crystal	space group	system	functional	remark	result	lab value
hcp Mg	P63/mmc	-1.5% biaxial strain in the (0001) plane	DFT (PBEsol)	-	strain component in the direction normal to (0001) 2.263 %	-
LiAlSi	F-43m	-2% biaxial strain in the (110) plane	MACE-MPA-0 (machine-learned potential)	-	wavenumber of the lowest-lying optical phonon at the Brillouin zone centre (negative if imaginary) 309.8 cm-1	-
KAsS2	R-3m	-	DFT (PBEsol)	without LO-TO splitting	highest phonon wavenumber at q = 0 (without LO–TO splitting) 280 cm-1	-
MgHg2Te3	P3m1	-	r2SCAN meta-GGA	-	effective mass of electrons 0.04 m₀	-
NbWAlC	P63mc	-	DFT (PBEsol)	-	volume 14 Å³/atom	-
body-centered tetragonal In	-	(001) biaxial strain, ε_∥ = +1.5%, ε_⊥ = 0	PBEsol+SOC	-	calculated band gap 0.0 eV	unstrained In (I4/mmm): band gap = 0 eV (a metal, no gap)
antifluorite Rb2Te	Fm-3m	-	DFT-LDA	-	volume 47 Å³/atom	-
Mg4SiGe	P4/mmm	-	r2SCAN meta-GGA	-	volume 21 Å³/atom	-
hexagonal HfB2	-	-	DFT (PBEsol)	-	ρ(300 K) 5 uOhm cm	resistivity = 9 μΩ cm (hexagonal)
AlB2-type NbB2	P6/mmm	-	PBE+rVV10L	-	volume 9 Å³/atom	-
Ba2N	R-3m	(0001)-plane biaxial strain: +3%	SevenNet-l3i5 (machine-learned potential)	-	wavenumber of the lowest-lying optical phonon at the Brillouin zone centre (negative if imaginary) 50.53 cm-1	-
rock-salt CaTe	-	-	PBEsol on HSE06 bands with spin–orbit coupling	-	μ_n (directional avg., T = 300 K) 93.77 cm²/Vs; μ_h (300 K, directional average) 77.67 cm²/Vs	-
zinc-blende CdSe	F-43m	-0.8% uniaxial strain along [001]	DFT-LDA	-	harmonic average of the effective mass of holes over crystal directions 0.132 m₀; E(ε) − E(0) 0.144 meV/atom; uniaxial normal stress (compression negative) -0.205 GPa	unstrained CdSe (P63mc): hole mass = 0.6 m_e (density-of-states)
beta-AgI	P63mc	-	r2SCAN meta-GGA	-	calculated minimum vertical band gap 1.841 eV	band gap = 2.8 eV
rock-salt CsF	Fm-3m	-	PET-MAD-S 1.6+D3(BJ) (machine-learned potential)	-	volume 27 Å³/atom	volume = 27.11 Å³/atom (diffraction)
AlB2-type MgB2	P6/mmm	P = 20 GPa	r2SCAN meta-GGA	-	ρ(300 K) 4 uOhm cm	MgB2 (P6/mmm) at ambient pressure: resistivity = 16 μΩ cm (single crystal, 270 K, approximate)
SrLa3	Pm-3m	-	DFT (PBEsol)	-	v_L (polycrystal) 2.729 km s⁻¹; polycrystalline transverse sound velocity 1.575 km s⁻¹; θ_D from the mean sound velocity 156.0 K	-
CsCl-type InPd	-	-	DFT (PBEsol)	-	ρ(300 K) 12 uOhm cm	-
ZnSe	-	P = 1.5 GPa	GLLB-SC	-	effective mass of electrons 0.12 m₀	ZnSe (F-43m) at ambient pressure: electron mass = 0.13 m_e
BeZnS2	P3m1	+1% strain applied along the [0001] axis	DFT-LDA	-	calculated band gap 2.8 eV	-
RuCuTi2	P4/mmm	lattice parameters set to RuCuAl2 values	DFT (PBEsol)	-	mean density of states in a window of roughly ±0.2 eV centred on E_F 0.865 states/eV per atom; average Fermi velocity 2.845 10⁵ m/s; polarization-averaged intraband plasma energy 4.431 eV; bare in-plane plasma frequency ω_p,ab 4.147 eV; c-axis Drude plasma frequency 4.950 eV; orientationally averaged ρλ figure of merit 8.832 10⁻¹⁶ Ω m²	-
hcp Ag	-	(0001)-plane biaxial strain: -0.5%	DFT (PBE)	doubtful	E(ε) − E(0) 0.545 meV/atom	-
Al3AsSb2	P3m1	+1.5% uniaxial strain along [0001]	PET-OMAD-S (machine-learned potential)	-	E(ε) − E(0) 1.780 meV/atom; uniaxial normal stress (compression negative) 1.411 GPa	-
ZrN	Fm-3m	lattice parameters set to ZrC values	DFT-LDA	-	mean density of states in a window of roughly ±0.2 eV centred on E_F 0.351 states/eV per atom; average Fermi velocity 9.822 10⁵ m/s; polarization-averaged intraband plasma energy 8.502 eV; orientationally averaged ρλ figure of merit 6.833 10⁻¹⁶ Ω m²	ZrN (Fm-3m): plasma energy = 7.66 eV (film, 295 K, Drude-Lorentz fit to published optical spectra)